Simulation summary

According to r2SCAN+D3(BJ), a two-dimensional (2D) nanosheet of Ga<sub>2</sub>AsI (Cm) (2L) has a mean distance to the nearest neighbour of 2.526 Å, a height between the outermost atoms of 13.37 Å and a mean spacing of the layers of 7.591 Å.
At the PET-OMAD-S (machine-learned potential) level, HfTaNbC<sub>3</sub> (Imm2) shows a volume of 11 Å³/atom.
According to PET-OMat-S (machine-learned potential), a neutral Sb vacancy (site 1 of 2) in Ga3SbAs2 (P3m1) (48-atom cell, from the pure elements) has a defect formation energy of 2.2 eV.
At the PET-MAD-S 1.6+D3(BJ) (machine-learned potential) level, Sb<sub>2</sub>STe<sub>2</sub> (C2/m) shows an energy of formation of -0.2 eV/atom.
According to PBE+D3(BJ), TiSn<sub>2</sub>Se<sub>6</sub> (P-3m1) has a lattice constant a of 3.735 Å and a lattice constant c of 17.90 Å.
According to PBEsol, a neutral As-on-Al antisite in GaAlPAs (R3m) (28-atom cell, from the pure elements) has a defect formation energy of 2.5 eV.
At the PBE level, a neutral Li vacancy in LiMn2Se4 (I41/amd) (28-atom cell) (remark: doubtful) shows a density of states within about 0.4 eV of the Fermi level of 0.454 states/eV per atom and a spin polarisation near the Fermi level of 35.87 %.
According to PBE+D3, the (001) face of low cristobalite (SiO<sub>2</sub>) (15.5 Å thick) has an electron affinity of 4.0 eV. Experimentally, SiO2 (amorphous) has an electron affinity of 0.9 eV (300 K, approximate).
At the LDA level, Ta<sub>3</sub>Nb<sub>2</sub>VN<sub>6</sub> (P3) shows a density of states within about 0.4 eV of the Fermi level of 0.166 states/eV per atom and an energy of mixing from TaVN2 and TaNbN2 in the P-6 structure of 5.837 meV/atom.
At the PBEsol level, a P<sub>Sb</sub> center in ordered AlAs<sub>0.5</sub>Sb<sub>0.5</sub> (P-4m2) (1 in every 8 substituted) shows a lattice constant a of 4.156 Å, a lattice constant c of 5.883 Å, a mean distance from the doped site to its 4 nearest neighbours of 2.402 Å and a change in volume per atom of -2.299 %.
At the r2SCAN+rVV10 level, ordered InSe<sub>0.5</sub>S<sub>0.5</sub> (Cm) shows a volume of 28 Å³/atom.
At the PBEsol level, Ta<sub>6</sub>SnPb (Pm-3) shows a lattice constant a of 5.287 Å.
At the PBEsol level, the (111) surface of cubic SrF2 (Fm-3m) (13.3 Å film) shows a surface energy of 0.4 J/m2. Measurements on it find a surface energy of 0.356 J/m² (single crystal, (111) face, cleavage).
At the PBEsol level, a two-dimensional (2D) nanosheet of HfS<sub>2</sub> shows a mean in-plane Young's modulus of the sheet of 81.64 N/m.
According to MACE-MPA-0+D3(BJ) (machine-learned potential), a two-dimensional (2D) nanosheet of Al<sub>3</sub>In<sub>2</sub>GaSe<sub>6</sub> (remark: doubtful: the cell and its end members may not have kept one structure) has an energy of mixing from In5GaSe6 and Al5GaSe6 as such sheets of -5.054 meV/atom.
According to PBE, a S<sub>i</sub><sup>0</sup> center in Zn<sub>3</sub>SSe<sub>2</sub> (P3m1) (supercell size: 24 atoms) has a largest shift of a host atom of 1.018 Å.
According to PBEsol, the (11-20) surface of PbCdSSe (R3m) (4.1 Å film) has a surface energy of 0.3 J/m2.
At the PBE0 level, ScIn2Y3Al6N12 (P31m) (remark: doubtful: it includes the strain energy of another functional's geometry) shows an energy of mixing from InYAl2N4 and ScYAl2N4 in the P3m1 structure of 0.044 meV/atom.
At the PBE level, a Ge<sub>Sb</sub> center (site 1 of 2) in Y<sub>4</sub>Sb<sub>2</sub>S<sub>3</sub> (P-6m2) (25% Ge doping) (remark: doubtful) shows a net spin moment of the cell of 0.259 μB and a largest spin moment on one atom of 0.027 μB.
According to HSE06@PBE, ordered In<sub>0.25</sub>Ga<sub>0.25</sub>Al<sub>0.5</sub>P(11-20) surface (P3m1) (7.8 Å thick) has an ionization energy of 6.1 eV.
At the LDA level, IrPtSi<sub>2</sub>(010) surface (P2<sub>1</sub>/m) (7.1 Å thick) shows a density of states within about 0.2 eV of the Fermi level of 0.442 states/eV per atom.
According to PW91, orthorhombic PtSi(001) surface (6.0 Å thick) has a surface energy of 1.5 J/m2.
According to optB88-vdW, a Va<sub>Si</sub><sup>0</sup> center (site 2 of 2) in LaSi<sub>2</sub>TaO<sub>8</sub> (I-4m2) (supercell size: 48 atoms) has a calculated widest gap near the Fermi level of 2.235 eV and a calculated gap between filled and empty levels of 2.235 eV.
According to r2SCAN, LaIr3 (R-3m) has a lattice constant a of 5.392 Å, a lattice constant c of 26.59 Å, a density of 15.97 g/cm³, a mean distance to the nearest neighbour of 2.751 Å and a mean distance from La to its 16 nearest neighbours of 3.296 Å. Experiment gives it a = 5.32, c = 26.34 Å (rhombohedral PuNi3 type, hexagonal setting, diffraction).